{"formula": "Pb2Zn2STe2Se", "sg": "Pm, monoclinic", "xc": "DFT-r2SCAN", "remark": "without LO-TO splitting", "highest zone-center phonon frequency [cm⁻¹]": 270}
{"formula": "In3Al2P2Sb3", "sg": "R3m, rhombohedral", "xc": "GAM", "remark": "without LO-TO splitting", "highest zone-center phonon frequency [cm⁻¹]": 403}
{"formula": "tetragonal Mn3Ge", "xc": "CHGNet 0.3.0 (machine-learned potential)", "remark": "not the ground state; without LO-TO splitting", "highest zone-center phonon frequency [cm⁻¹]": 157}
{"formula": "marcasite-type FeSe2", "xc": "DFT-PBEsol", "remark": "without LO-TO splitting", "highest zone-center phonon frequency [cm⁻¹]": 327}
{"formula": "TiIrRhPb", "sg": "I-4m2", "xc": "DFT-HSE06", "remark": "without LO-TO splitting", "highest zone-center phonon frequency [cm⁻¹]": 242}
{"formula": "EuOH", "sg": "R-3m", "xc": "PET-OMat-S (machine-learned potential)", "remark": "without LO-TO splitting", "highest zone-center phonon frequency [cm⁻¹]": 847}
{"formula": "KLiGeF6", "sg": "P312, trigonal", "xc": "DFT-r2SCAN", "remark": "without LO-TO splitting", "highest zone-center phonon frequency [cm⁻¹]": 614}
{"formula": "Co2Ga2Ge", "sg": "P-3m1, trigonal", "xc": "DFT-PBEsol", "remark": "without LO-TO splitting", "highest zone-center phonon frequency [cm⁻¹]": 283}
{"formula": "Zr3NbPd2", "sg": "P4/mmm", "xc": "MACE-MPA-0 (machine-learned potential)", "remark": "without LO-TO splitting", "highest zone-center phonon frequency [cm⁻¹]": 185}
{"formula": "Li4Sr3SnGeN6", "sg": "Cm", "xc": "DFT-r2SCAN", "remark": "without LO-TO splitting", "highest zone-center phonon frequency [cm⁻¹]": 735}
{"formula": "NbPt2Cu", "sg": "P4/mmm, tetragonal", "xc": "DFT-PBEsol", "remark": "without LO-TO splitting", "highest zone-center phonon frequency [cm⁻¹]": 194}
{"formula": "MnP-type NiGe", "case": "-2% uniaxial strain along [001]", "xc": "DFT-PBEsol", "remark": "without LO-TO splitting", "highest zone-center phonon frequency [cm⁻¹]": 281}
{"formula": "NbRuCu4", "sg": "F-43m, cubic", "xc": "DFT-PBEsol", "remark": "without LO-TO splitting", "highest zone-center phonon frequency [cm⁻¹]": 401}
{"formula": "SiSbSe3", "sg": "R-3, rhombohedral", "xc": "optB88-vdW", "remark": "without LO-TO splitting", "highest zone-center phonon frequency [cm⁻¹]": 528}
{"formula": "PbGe", "sg": "Cm, monoclinic", "case": "on the lattice of SnGe", "xc": "DFT-PBEsol", "remark": "without LO-TO splitting", "highest zone-center phonon frequency [cm⁻¹]": 209}
{"formula": "hexagonal-diamond Ge", "sg": "P63/mmc", "case": "-2% uniaxial strain along [1-100]", "xc": "DFT (LDA)", "remark": "without LO-TO splitting", "highest zone-center phonon frequency [cm⁻¹]": 301, "measured": "unstrained Ge (4-layer polytype, P63/mmc): highest zone-centre phonon 299 cm⁻¹ (powder, Raman)"}
{"formula": "Hg3ZnSeTe3", "sg": "Pmm2, orthorhombic", "case": "+2.4% biaxial strain in the (001) plane", "xc": "PET-OMAD-S (machine-learned potential)", "remark": "without LO-TO splitting", "highest zone-center phonon frequency [cm⁻¹]": 177}
{"formula": "rutile-type ZrO2", "sg": "P4_2/mnm, tetragonal", "xc": "DFT-r2SCAN", "remark": "without LO-TO splitting", "highest zone-center phonon frequency [cm⁻¹]": 778, "measured": "ZrO2 (monoclinic, P21/c): highest zone-centre phonon 753 cm⁻¹ (powder, Raman spectroscopy)"}
{"formula": "CsEuS2", "sg": "P6_3/mmc, hexagonal", "xc": "SevenNet-l3i5 (machine-learned potential)", "remark": "without LO-TO splitting", "highest zone-center phonon frequency [cm⁻¹]": 212}
{"formula": "SnSH2", "sg": "Cm, monoclinic", "xc": "rVV10", "remark": "without LO-TO splitting", "highest zone-center phonon frequency [cm⁻¹]": 4237}
{"formula": "NbW2TiC4", "sg": "Cmm2, orthorhombic", "xc": "PET-OMat-S (machine-learned potential)", "remark": "without LO-TO splitting", "highest zone-center phonon frequency [cm⁻¹]": 627}
{"formula": "CdSnN2", "sg": "I-42d, tetragonal", "xc": "PBEsol+SOC", "remark": "without LO-TO splitting", "highest zone-center phonon frequency [cm⁻¹]": 652}
{"formula": "CsMgSb", "sg": "P4/nmm", "xc": "DFT (LDA)", "remark": "without LO-TO splitting", "highest zone-center phonon frequency [cm⁻¹]": 266}
{"formula": "Sr6SnSiNF", "sg": "F-43m, cubic", "xc": "SG4", "remark": "without LO-TO splitting", "highest zone-center phonon frequency [cm⁻¹]": 394}